Simulation summary

compound; symmetry; case; functional; remark; result; lab value
F2MnNiO2; Cmmm; -; rVV10; not the ground state; magnetization M 0.83 μB/atom; -
Ge; Im-3m; -; GFN1-xTB (tight binding); -; volume per atom 18.4 Å³/atom; Ge (Fd-3m): volume 22.63 Å³/atom (298 K, diffraction)
MnNbO3; R-3c; -; r²SCAN; -; E_f -2.42 eV atom⁻¹; -
BiP2SbTe6; Cm; -4.5% (100) biaxial strain, out-of-plane dimension fixed; LDA; -; electronic density of states near the Fermi level (within about 0.2 eV) 0.075 states/eV per atom; -
Li4S6SiSn; P1; uniaxially strained by +4.5% along [100]; GGA-PBEsol; -; "photon energy at which the absorption coefficient reaches 10 μm⁻¹ 2.591 eV; optical reflectivity at a wavelength of 589 nm 20.16 %; refractive index at 589 nm 2.630; k at 589 nm 0.001; refractive index at 193 nm 2.154; k at 193 nm 1.459"; -
CdO7Si2Zr; C2; -; GGA-PBEsol; -; "photon energy at which the absorption coefficient reaches 10 μm⁻¹ 4.886 eV; optical reflectivity at a wavelength of 589 nm 10.25 %; refractive index at 589 nm 1.942; k at 589 nm 0.000; refractive index at 193 nm 1.942; k at 193 nm 0.656"; -
Au2Ge7La4Ni6Si; I-42m; -; SevenNet-0 (machine-learned potential); -; volume per atom 18.1 Å³/atom; -
CHf2Rh6; Fm-3m; -; PET-OMat-S (machine-learned potential); -; E_f -0.75 eV atom⁻¹; -
Zr4TiS5; C2/m; -; SevenNet-0 (machine-learned potential); -; B_0 110 GPa; -
SrCu2SiS4; P-42c; at 3 GPa; GGA-PBEsol; -; computed bandgap 0.85 eV; SrCu2SiS4 (P3121) at ambient pressure: band gap 3.04 eV (powder, 295 K, diffuse reflectance)
GdOCl; P4/nmm; -3% uniaxial strain along [001]; HSE; -; magnetization M 2.33 μB/atom; -
NaCl-type SY; -; -; GW (G0W0 from PBE); -; computed bandgap 0.00 eV; band gap 0 eV (a metal, no gap)